According to r2SCAN, SrCuSF (space group P4/nmm, No. 129) has a ρ_calc of 5.01 g/cm^3, a decomposition energy (negative if stable) of -17 meV per atom and a cohesive energy (E_coh) of 4.69 eV/atom.
According to r²SCAN+rVV10, chalcopyrite-type silver iron disulfide has a mh* along the heaviest direction of 1.38 m0, a splitting between the top two valence bands at the VBM of 0.13 eV, a minimum energy separation to the next conduction band for states near the CBM of 0.17 eV and a smallest energy separation to the next band among states near the valence band maximum of 0.03 eV.
According to G0W0@r²SCAN, zinc-blende boron monophosphide has a minimum direct gap from r²SCAN-based G₀W₀ of 4.52 eV and a G₀W₀/r²SCAN gap difference Eg(direct) − Eg(fundamental) of 2.37 eV. Measurements on BP (F-43m) find a smallest direct gap of 4.25 eV (film, photo- and electroreflectance).
According to r²SCAN+rVV10, ytterbium dichloride (space group Pnnm, No. 58) has an atomic volume of 27.0 A^3/atom. Measurements on YbCl2 (Pbca) find a volume of 25.61 Å³/atom (diffraction).
At the r2SCAN level, Ti2ZnB2 (space group I41/amd, No. 141) shows a magnetization M of 0.00 μB/atom.
According to r²SCAN+rVV10, Ag4IBr4Cl (space group Cm) has a formation enthalpy of -0.38 eV/atom.
At the r2SCAN level, LaAuO3 (space group Pnma) shows an ion-clamped dielectric constant of 5.65, a wavenumber of the lowest optical phonon at the Γ point of 29 1/cm and a highest phonon frequency at Γ with the non-analytical term correction of 660 1/cm.
At the PBE0 level, cadmium metavanadate (space group C2/m, No. 12) shows an atomic volume of 14.4 A^3/atom. As measured, it has a volume of 12.01 Å³/atom (diffraction).
At the r2SCAN level, Ga2O3 (space group Cmc21) shows a ρ_calc of 6.13 g/cm^3, a decomposition energy (negative if stable) of 31 meV per atom and a cohesive energy (E_coh) of 4.90 eV/atom. In the lab, Ga2O3 (C2/m) shows a cohesive energy of 4.94 eV per atom (heats of formation). In the lab, Ga2O3 (hexagonal) shows a density of 6440 kg/m³.
According to r²SCAN+rVV10, Ti3Te4 (space group P63/m, No. 176) has a highest Drude plasma frequency along any direction of 1.94 eV and a plasma frequency anisotropy ωp,max/ωp,min of 1.96.
According to r2SCAN, CuWO2(AsO4) (space group Pnma) has a decomposition energy (negative if stable) of 58 meV per atom.
According to DD-r²SCANH with spin-orbit coupling, LuCuS2 (space group P21/c, No. 14) has a theoretical electronic band gap of 2.41 eV.
According to a learned potential, Reuss's bound at 300 K, on a structure that the potential relaxed and DFT didn't, Cr2Fe3B4 (space group Immm, No. 71) has a Reuss bulk modulus at room temperature from a machine-learning interatomic potential of 203.7 GPa.
According to LDA, AgMg2InS4 (space group Cm, No. 8) has an attenuation length at a wavelength of 30.4 nm from time-dependent DFT of 46.1 nm, an attenuation length at a wavelength of 58.4 nm from time-dependent DFT of 21.6 nm, a reflectance at a wavelength of 30.4 nm from time-dependent density functional theory of 0.13 %, a reflectance at a wavelength of 58.4 nm from time-dependent density functional theory of 3.0 % and an optical penetration depth at 30.4 nm divided by that at 58.4 nm of 2.1.
According to rev-vdW-DF2, SbSeBr (space group Pnma) has a formation enthalpy of -0.44 eV/atom.
At the r2SCAN level, CsRbNaPO4 (space group P21/m) shows an atomic volume of 17.4 A^3/atom.
At the r²SCAN, harmonic level, rock-salt columbium carbide (element: Nb) shows a lowest zone-centre optical mode frequency calculated with r2SCAN (negative if imaginary) of 512 1/cm, a highest Γ-point phonon frequency without LO-TO splitting (r2SCAN) of 512 1/cm, a lowest phonon frequency at cell-doubling wave vectors from r2SCAN (negative values denote imaginary modes) of 87 1/cm, a largest imaginary phonon frequency (r2SCAN, given as negative, 0 if none) of 0 1/cm, a r²SCAN maximum phonon frequency ω_max of 649 1/cm and a mean vibrational frequency from the r²SCAN functional of 376 1/cm. When it is measured, the zone-centre TO phonon is 17 THz (zone-centre optical mode, TO and LO not distinguished).
At the r2SCAN level, Na5CuPoO2 (space group P4/mmm, No. 123) shows an ion-clamped dielectric constant of 3.92, a lowest optical phonon frequency of 84 1/cm, a highest phonon frequency at Γ with the non-analytical term correction of 696 1/cm and a Na vibrational wavenumber (in phase with its own images) of 176 1/cm.
According to PBE, CaBi (space group P63/mmc, No. 194) has an atomic volume of 35.3 A^3/atom.
According to r2SCAN, Nb6HgIn (space group I4/mmm, No. 139) has a ρ_calc of 9.70 g/cm^3, a decomposition energy (negative if stable) of 28 meV per atom and a N(EF) of 0.61 per eV per atom.
According to r²SCAN, from the optical spectrum, Heusler LiNi2Ge (space group Fm-3m) has an intraband plasma frequency of 6.51 eV.
According to r2SCAN, BaCaS2 (space group R-3m, No. 166) has a magnetization M of 0.00 μB/atom.
According to r2SCAN, Sr2Mg3Ga5 (space group C222, No. 21) has a ρ_calc of 4.31 g/cm^3, a decomposition energy (negative if stable) of -5 meV per atom, a cohesive energy (E_coh) of 2.72 eV/atom and a N(EF) of 0.28 per eV per atom.
At the r2SCAN level, NiCuBe2 (space group P4/mmm, No. 123) shows a maximum local magnetic moment of 0.26 μB, a saturation magnetisation μ_0M_s of 0.00 T, an absolute spin polarisation at the Fermi level of 0.0 % and an energy advantage of parallel spin alignment over the best alternative arrangement of -3 meV per magnetic atom.
At the r2SCAN level, Tl3NbS4 (space group I-43m) shows a mh* along the heaviest direction of 1.00 m0, a splitting between the top two valence bands at the VBM of 0.43 eV, a minimum energy separation to the next conduction band for states near the CBM of 0.00 eV, a smallest energy separation to the next band among states near the valence band maximum of 0.24 eV, a splitting between the spin-up and spin-down conduction band minima of 0.00 eV and an energy separation between the VBM and the opposite-spin valence band edge of 0.00 eV.
At the anisotropic Eliashberg theory in PBEsol level, Pd2ZnSb (space group Fm-3m, No. 225) shows an anisotropic Eliashberg Tc of 2.3 K.
At the r²SCAN+U level, NiCoF4 (space group Cmmm, No. 65) shows a maximum local magnetic moment of 2.64 μB, a saturation magnetisation μ_0M_s of 0.17 T and an energy advantage of parallel spin alignment over the best alternative arrangement of -16 meV per magnetic atom.
According to r²SCAN+rVV10, K10Na9Cl19 (space group C2/m, No. 12) has a formation enthalpy of -2.18 eV/atom.
At the HSE06 level, InSbO4 (space group P2/c) shows a formation enthalpy of -1.52 eV/atom.
At the r²SCAN+rVV10 level, NaBeF3 (space group Cc) shows a wavenumber of the lowest optical phonon at the Γ point of 91 1/cm and a highest phonon frequency at Γ with the non-analytical term correction of 1069 1/cm.
According to HSE06, KTh2V3O12 (space group C2/c, No. 15) has a theoretical electronic band gap of 4.63 eV.
According to r2SCAN, NaLiBe2F6 (space group C2/c, No. 15) has a magnetization M of 0.00 μB/atom.